DFT results

Calculations on NpScBiO6 in P-31c, no. 163 with r2SCAN shifted to the HSE06 gap yield a refractive index extrapolated to infinite wavelength of 2.30, a high-frequency dielectric constant of 5.30, a RI at 589 nm of 2.42, a long-wavelength Δn of 0.112, a birefringence Δn at 589 nm of 0.104 and an Abbe's number of 13. With r2SCAN shifted to the HSE06 gap, we obtain for Ce2La2O5Se2 in I4/mmm, no. 139 a refractive index extrapolated to infinite wavelength of 2.44, a high-frequency dielectric constant of 5.97, a RI at 589 nm of 2.93, a long-wavelength Δn of 0.247, a birefringence Δn at 589 nm of 0.758 and an optical absorption edge at 1 μm⁻¹ (direct transitions only) of 1.80 eV. With r2SCAN shifted to the HSE06 gap, we obtain for AlLaO3 in C2/c, no. 15 a refractive index extrapolated to infinite wavelength of 1.81, a high-frequency dielectric constant of 3.29, a RI at 589 nm of 1.84, a long-wavelength Δn of 0.082, a birefringence Δn at 589 nm of 0.086 and an Abbe's number of 48. Experiment gives AlLaO3 (perovskite, R-3c) an electronic permittivity of 4.51 (single crystal, FTIR reflectivity with factorized TO-LO fit). Experiment gives AlLaO3 (phase not stated) a refractive index of 4.98 (at 299792 nm, at 1 THz). Calculations on CaPuI6 in R-3 with r2SCAN+rVV10 shifted to the HSE06 gap yield a refractive index extrapolated to infinite wavelength of 2.39, a high-frequency dielectric constant of 5.71, a RI at 589 nm of 1.95, a long-wavelength Δn of 0.152, a birefringence Δn at 589 nm of 0.465 and an optical absorption edge at 1 μm⁻¹ (direct transitions only) of 1.21 eV. With r2SCAN shifted to the HSE06 gap, we obtain for CaHg2TeO6 in R-3 a refractive index extrapolated to infinite wavelength of 2.10, a high-frequency dielectric constant of 4.41, a RI at 589 nm of 2.18, a long-wavelength Δn of 0.132, a birefringence Δn at 589 nm of 0.157 and an optical absorption edge at 1 μm⁻¹ (direct transitions only) of 3.14 eV. With r2SCAN+rVV10 shifted to the HSE06 gap, we obtain for Sc(HCO2)3 in R-3c, no. 167 a refractive index extrapolated to infinite wavelength of 1.64, a high-frequency dielectric constant of 2.70, a RI at 589 nm of 1.66, a long-wavelength Δn of 0.250, a birefringence Δn at 589 nm of 0.268 and an Abbe's number of 43. With r2SCAN+U+rVV10 shifted to the HSE06 gap, we obtain for MnAg2Cl4 in I-42m, no. 121 a refractive index extrapolated to infinite wavelength of 1.81, a high-frequency dielectric constant of 3.29, a RI at 589 nm of 1.85, a long-wavelength Δn of 0.048, a birefringence Δn at 589 nm of 0.054 and an Abbe's number of 30. With r2SCAN shifted to the HSE06 gap, we obtain for InZnBiS4 in Imma, no. 74 a refractive index extrapolated to infinite wavelength of 2.81, a high-frequency dielectric constant of 7.87, a RI at 589 nm of 3.10, a long-wavelength Δn of 0.044, a birefringence Δn at 589 nm of 0.040 and an optical absorption edge at 1 μm⁻¹ (direct transitions only) of 2.47 eV. Calculations on C5H2N2O6U in C2/c, no. 15 with r2SCAN+rVV10 shifted to the HSE06 gap yield a refractive index extrapolated to infinite wavelength of 1.82, a high-frequency dielectric constant of 3.32, a RI at 589 nm of 1.87, a long-wavelength Δn of 0.231, a birefringence Δn at 589 nm of 0.276 and an Abbe's number of 22. Calculations on WTi2O6 in C2/m, no. 12 with r2SCAN+U shifted to the HSE06 gap yield a refractive index extrapolated to infinite wavelength of 2.87, a high-frequency dielectric constant of 8.23, a RI at 589 nm of 2.38, a long-wavelength Δn of 0.118, a birefringence Δn at 589 nm of 0.329 and an optical absorption edge at 1 μm⁻¹ (direct transitions only) of 0.96 eV. Calculations on Pa3IBr7 in P3m1, no. 156 with r2SCAN+rVV10 shifted to the HSE06 gap yield a refractive index extrapolated to infinite wavelength of 2.98, a high-frequency dielectric constant of 8.87, a RI at 589 nm of 2.08, a long-wavelength Δn of 0.989, a birefringence Δn at 589 nm of 0.592 and an optical absorption edge at 1 μm⁻¹ (direct transitions only) of 0.99 eV. With r2SCAN shifted to the HSE06 gap, we obtain for NpCeTl2O6 in Fm-3m, no. 225 a refractive index extrapolated to infinite wavelength of 2.44, a high-frequency dielectric constant of 5.97, a RI at 589 nm of 2.60, an optical absorption edge at 1 μm⁻¹ (direct transitions only) of 2.59 eV, a computed absorption edge offset above E_g of 0.06 eV and an optical absorption edge at 10 μm⁻¹ (direct transitions only) of 3.47 eV. Calculations on C12H12CoS in C2 with r2SCAN+rVV10 shifted to the HSE06 gap yield a refractive index extrapolated to infinite wavelength of 1.98, a high-frequency dielectric constant of 3.92, a RI at 589 nm of 2.32, a long-wavelength Δn of 0.186, a birefringence Δn at 589 nm of 0.830 and an optical absorption edge at 1 μm⁻¹ (direct transitions only) of 2.26 eV. With r2SCAN shifted to the HSE06 gap, we obtain for columbite-type V2ZnO6 a refractive index extrapolated to infinite wavelength of 2.55, a high-frequency dielectric constant of 6.51, a RI at 589 nm of 2.72, a long-wavelength Δn of 0.218, a birefringence Δn at 589 nm of 0.269 and an Abbe's number of 12. With r2SCAN+U shifted to the HSE06 gap, we obtain for Sn2MnO6 in P4_2/mnm, no. 136 a refractive index extrapolated to infinite wavelength of 2.21, a high-frequency dielectric constant of 4.87, a RI at 589 nm of 2.31, a long-wavelength Δn of 0.128, a birefringence Δn at 589 nm of 0.132 and an optical absorption edge at 1 μm⁻¹ (direct transitions only) of 3.38 eV. With r2SCAN+rVV10 shifted to the HSE06 gap, we obtain for Th(SO4)2·9H2O in P2_1/m, no. 11 a refractive index extrapolated to infinite wavelength of 1.54, a high-frequency dielectric constant of 2.36, a RI at 589 nm of 1.55, a long-wavelength Δn of 0.022, a birefringence Δn at 589 nm of 0.022 and an Abbe's number of 83. With r2SCAN shifted to the HSE06 gap, we obtain for CdSb2O6 in P-31m a refractive index extrapolated to infinite wavelength of 1.90, a high-frequency dielectric constant of 3.63, a RI at 589 nm of 1.94, a long-wavelength Δn of 0.062, a birefringence Δn at 589 nm of 0.062 and an Abbe's number of 35. Calculations on Sr2Bi2S5 in P-3m1 with r2SCAN+rVV10 shifted to the HSE06 gap yield a refractive index extrapolated to infinite wavelength of 2.78, a high-frequency dielectric constant of 7.71, a RI at 589 nm of 3.12, a long-wavelength Δn of 0.209, a birefringence Δn at 589 nm of 0.304 and an optical absorption edge at 1 μm⁻¹ (direct transitions only) of 2.32 eV. With r2SCAN shifted to the HSE06 gap, we obtain for Eu4B4O11F2 in C2/c, no. 15 a refractive index extrapolated to infinite wavelength of 1.98, a high-frequency dielectric constant of 3.93, a RI at 589 nm of 2.11, a long-wavelength Δn of 0.101, a birefringence Δn at 589 nm of 0.141 and an Abbe's number of 5.8. With r2SCAN+rVV10 shifted to the HSE06 gap, we obtain for C7H3N2NaO6 in P3_121, no. 152 a refractive index extrapolated to infinite wavelength of 1.78, a high-frequency dielectric constant of 3.15, a RI at 589 nm of 1.83, a long-wavelength Δn of 0.061, a birefringence Δn at 589 nm of 0.074 and an Abbe's number of 19. With r2SCAN shifted to the HSE06 gap, we obtain for SnPtBa2O6 in R-3m, no. 166 a refractive index extrapolated to infinite wavelength of 2.17, a high-frequency dielectric constant of 4.73, a RI at 589 nm of 2.26, a long-wavelength Δn of 0.123, a birefringence Δn at 589 nm of 0.152 and an Abbe's number of 16. Calculations on C22H16O in P-1, no. 2 with r2SCAN+rVV10 shifted to the HSE06 gap yield a refractive index extrapolated to infinite wavelength of 1.96, a high-frequency dielectric constant of 3.85, a RI at 589 nm of 2.14, a long-wavelength Δn of 0.558, a birefringence Δn at 589 nm of 0.850 and an optical absorption edge at 1 μm⁻¹ (direct transitions only) of 2.73 eV. With r2SCAN shifted to the HSE06 gap, we obtain for VIn3O7 in Cmcm, no. 63 a refractive index extrapolated to infinite wavelength of 2.34, a high-frequency dielectric constant of 5.45, a RI at 589 nm of 2.50, a long-wavelength Δn of 0.309, a birefringence Δn at 589 nm of 0.417 and an Abbe's number of 8.9. With r2SCAN+rVV10 shifted to the HSE06 gap, we obtain for LaLi2CsI6 in R-3, no. 148 a refractive index extrapolated to infinite wavelength of 1.81, a high-frequency dielectric constant of 3.28, a RI at 589 nm of 1.86, a long-wavelength Δn of 0.022, a birefringence Δn at 589 nm of 0.028 and an Abbe's number of 24. Calculations on K2IrNH3Cl5 in Pnma, no. 62 with r2SCAN shifted to the HSE06 gap yield a refractive index extrapolated to infinite wavelength of 1.74, a high-frequency dielectric constant of 3.04, a RI at 589 nm of 1.77, a long-wavelength Δn of 0.033, a birefringence Δn at 589 nm of 0.037 and an Abbe's number of 36. Calculations on PbFrCl3 in P4/mbm, no. 127 with r2SCAN+rVV10 shifted to the HSE06 gap yield a refractive index extrapolated to infinite wavelength of 1.93, a high-frequency dielectric constant of 3.74, a RI at 589 nm of 2.02, a long-wavelength Δn of 0.025, a birefringence Δn at 589 nm of 0.041 and an Abbe's number of 12. Calculations on ZnBaB2O5 in C2, no. 5 with r2SCAN shifted to the HSE06 gap yield a refractive index extrapolated to infinite wavelength of 1.67, a high-frequency dielectric constant of 2.78, a RI at 589 nm of 1.68, a long-wavelength Δn of 0.073, a birefringence Δn at 589 nm of 0.077 and an Abbe's number of 63. Calculations on Ac3Cu2AlO9 in P-3m1 with r2SCAN shifted to the HSE06 gap yield a refractive index extrapolated to infinite wavelength of 2.72, a high-frequency dielectric constant of 7.40, a RI at 589 nm of 3.67, a long-wavelength Δn of 0.015, a birefringence Δn at 589 nm of 0.338 and an optical absorption edge at 1 μm⁻¹ (direct transitions only) of 2.05 eV. With r2SCAN+U shifted to the HSE06 gap, we obtain for NbCoSr3O7 in Cm, no. 8 a refractive index extrapolated to infinite wavelength of 2.14, a high-frequency dielectric constant of 4.58, a RI at 589 nm of 2.28, a long-wavelength Δn of 0.062, a birefringence Δn at 589 nm of 0.139 and an optical absorption edge at 1 μm⁻¹ (direct transitions only) of 2.42 eV. Calculations on WSr2O5 in Pnma, no. 62 with r2SCAN shifted to the HSE06 gap yield a refractive index extrapolated to infinite wavelength of 2.04, a high-frequency dielectric constant of 4.18, a RI at 589 nm of 2.10, a long-wavelength Δn of 0.034, a birefringence Δn at 589 nm of 0.039 and an Abbe's number of 28. Calculations on Cs5As2Br2 in Cmce, no. 64 with r2SCAN+rVV10 shifted to the HSE06 gap yield a refractive index extrapolated to infinite wavelength of 2.16, a high-frequency dielectric constant of 4.67, a RI at 589 nm of 2.20, a long-wavelength Δn of 0.263, a birefringence Δn at 589 nm of 0.020 and an optical absorption edge at 1 μm⁻¹ (direct transitions only) of 1.26 eV. Calculations on Sn2CuTeS3 in R-3m, no. 166 with r2SCAN+rVV10 shifted to the HSE06 gap yield a refractive index extrapolated to infinite wavelength of 3.31, a high-frequency dielectric constant of 10.9, a RI at 589 nm of 3.40, a long-wavelength Δn of 0.232, a birefringence Δn at 589 nm of 0.147 and an optical absorption edge at 1 μm⁻¹ (direct transitions only) of 1.16 eV.